Calculated properties

At the EAM (force field) level, Ag7Al (Fmmm) (+4.5% shear strain between [010] and [100]) shows a strain energy Es of 4.843 meV atom⁻¹ and a σ_shear of 2.033 GPa.
According to vdW-DF-C09, SnGe2SSe5 (Cm) (+2.4% biaxial strain in the (001) plane) has a calculated Eg (direct) of 0.559 eV.
At the MACE-MPA-0 (machine-learned potential) level, La2Hf2O7 (C2/m) shows a frequency of the lowest Γ-point optical mode (negative values denote imaginary frequencies) of 72.26 1/cm.
According to HSE06+D3, tetragonal BiOBr has a calculated Eg (direct) of 3.513 eV and a mh* (harmonic average over directions) of 0.944 m_0. Experimentally, it has a smallest direct gap of 3.0 eV (293 K, optical absorption).
According to DFT-r2SCAN, rhombohedral Lu2NO (No. 166) has a ΔHf of -2.6 eV atom⁻¹.
According to PBEsol+DMFT, tetragonal BaMg2LaFe (No. 123) (P4/mmm ordered phase) has a largest local d moment surviving at long times in the paramagnet of 0.544 Bohr magnetons, a maximum instantaneous local moment of a d shell of 1.770 Bohr magnetons and a m*/m_band of 1.314.
According to DFT-PBEsol, orthorhombic Co5Pt4Ni (No. 47) has an incompressibility of 248 GPa.
According to GAM, orthorhombic Mg2TiO4 (No. 74) (at p = 8 GPa) has a calculated energy gap of 3.4 eV.
At the rSCAN level, trigonal NbSeS (No. 164) (12% unlike-species pairs, P-3m1 ordering) shows a calculated energy gap of 0.0 eV.
At the HLE17 level, rhombohedral MgZnPbTiO6 (No. 146) shows a conduction-band effective mass of 1.16 m_0.
At the DFT-PBEsol level, orthorhombic TaW2BC (No. 26) shows a DOS within ~0.2 eV of EF of 0.482 states/eV per atom, a polycrystalline shear modulus in the Voigt-Reuss-Hill approximation of 119.5 GPa, an isotropic Young's modulus in the Voigt–Reuss–Hill (VRH) scheme of 319.2 GPa, a Voigt-Reuss-Hill Poisson ratio ν_VRH of 0.336, a polycrystalline longitudinal sound velocity of 5.428 km/s and a transverse elastic wave velocity in the polycrystal of 2.698 km/s.
According to DFT-r2SCAN, tetragonal BaTiO3 (P4mm) (+1.8% shear strain between [100] and [001]) has a nearest-neighbor distance averaged over all atoms of 2.078 Å, a min. O–1NN distance of 1.848 Å and a maximum distance from O to its first-shell neighbors of 2.090 Å.
At the SevenNet-0 (machine-learned potential) level, trigonal TiRu2MoN4 (No. 164) shows a stiffness matrix element C44 of 30.48 GPa, a Voigt-Reuss-Hill Poisson ratio ν_VRH of 0.442, a polycrystalline longitudinal sound velocity of 7.465 km/s, a transverse elastic wave velocity in the polycrystal of 2.401 km/s and an elastic Debye temperature θD of 368.3 K.
According to DFT-HSE06, LiSr2AuO4 (P4/mmm) (-1% biaxial strain in the (001) plane) has a unit-cell edge length a of 5.651 Å, a length of lattice vector c of 3.437 Å, a crystallographic density Dx of 6.703 g/cc, a nearest-neighbor distance averaged over all atoms of 2.155 Å, a min. Li–1NN distance of 2.002 Å and a maximum distance from Li to its first-shell neighbors of 2.002 Å.
According to PBEsol+DMFT, rhombohedral Co2AuSn4 (No. 166) (at p = 2.5 GPa) has a largest local d moment surviving at long times in the paramagnet of 0.120 Bohr magnetons, a maximum instantaneous local moment of a d shell of 1.336 Bohr magnetons and a m*/m_band of 1.258.
According to DFT (LDA), trigonal HfZr3Sb2P2 (No. 156) ((10-10) biaxial strain, ε = -1.5%) has a DOS within ~0.2 eV of EF of 0.247 states/eV per atom.
At the DFT-PBEsol level, rhombohedral SrGeH6 (No. 166) shows a ΔHf of -0.1 eV atom⁻¹.
According to DFT-r2SCAN, TaNbAu6Zn4 (P4/mmm) (at 15 GPa) has a unit-cell edge length a of 2.888 Å, a length of lattice vector c of 43.21 Å, a crystallographic density Dx of 15.82 g/cc, a nearest-neighbor distance averaged over all atoms of 2.695 Å, a min. Au–1NN distance of 2.664 Å and a maximum distance from Au to its first-shell neighbors of 2.888 Å.
At the DFT-r2SCAN level, orthorhombic TaV2Si6 (No. 21) (at p = 2.5 GPa) shows a unit-cell edge length a of 4.632 Å, a b-axis length of 7.950 Å, a length of lattice vector c of 6.380 Å, a crystallographic density Dx of 6.380 g/cc, a nearest-neighbor distance averaged over all atoms of 2.478 Å and a min. Ta–1NN distance of 2.575 Å.
According to r2SCAN+rVV10, CoPtAgCu (Pmm2) has a volume of 14 Å^3/atom.
According to PET-OMat-S (machine-learned potential), tetragonal UFeAs2 (No. 129) (uniaxial strain ∥ [100]: +1%) has a volume of 18 Å^3/atom.
According to DFT-r2SCAN, tetragonal Ni2PdAuSn2 (No. 129) has a crystallographic density Dx of 10.95 g/cc, a nearest-neighbor distance averaged over all atoms of 2.659 Å, a unit-cell edge length a of 3.972 Å, a length of lattice vector c of 12.65 Å and a mean bond length between the Ni site and its 12 nearest neighbours of 2.724 Å.
At the PET-OMAD-S (machine-learned potential) level, tetragonal MoRu4Al3 (No. 123) shows a polycrystalline shear modulus in the Voigt-Reuss-Hill approximation of 115.3 GPa, an isotropic Young's modulus in the Voigt–Reuss–Hill (VRH) scheme of 295.8 GPa, a stiffness matrix element C11 of 388.9 GPa, a stiffness matrix element C12 of 148.1 GPa, a stiffness matrix element C13 of 144.8 GPa and a stiffness matrix element C33 of 388.5 GPa.
According to PBEsol+U, monoclinic Mn2SeTe (No. 8) has a highest spin magnetic moment among all atomic sites of 4.515 Bohr magnetons.
At the DFT-PBEsol level, trigonal Ba2BO3Br (No. 150) shows an average ε∞ of 3.029, a long-wavelength refractive index n∞ averaged over polarisation directions of 1.740 and a refractive index difference ne − no of -0.026.
According to DFT (LDA), tetragonal HgSe (No. 139) has a volume of 22 Å^3/atom. As measured, HgSe (F-43m) has a volume of 28.15 Å³/atom (diffraction).
At the HISS level, orthorhombic MgNi2 (No. 62) (lattice fixed to that of MgPd2) shows a calculated energy gap of 0.0 eV.
According to DFT (LDA), monoclinic Hg4Mg2SeTe5 (No. 8) has a calculated Eg (direct) of 0.153 eV.
According to DFT-PBEsol, tetragonal RbScHf2O6 (No. 123) has a crystallographic density Dx of 6.597 g/cc, a nearest-neighbor distance averaged over all atoms of 2.112 Å, a unit-cell edge length a of 6.019 Å, a length of lattice vector c of 4.054 Å and a mean bond length between the Sc site and its 4 nearest neighbours of 2.000 Å.
According to PET-OMat-S (machine-learned potential), orthorhombic HfAu5 (No. 65) has an incompressibility of 136 GPa.
According to DFT-PBEsol, monoclinic RhFeP2 (No. 11) has a crystallographic density Dx of 7.479 g/cc, a nearest-neighbor distance averaged over all atoms of 2.242 Å, a unit-cell edge length a of 5.197 Å, a b-axis length of 3.302 Å, a length of lattice vector c of 5.712 Å and a lattice angle β of the conventional cell of 90.54 degrees.
At the DFT-HSE06 level, rhombohedral MgSn2Sb2 (No. 166) shows a DOS within ~0.2 eV of EF of 0.257 states/eV per atom.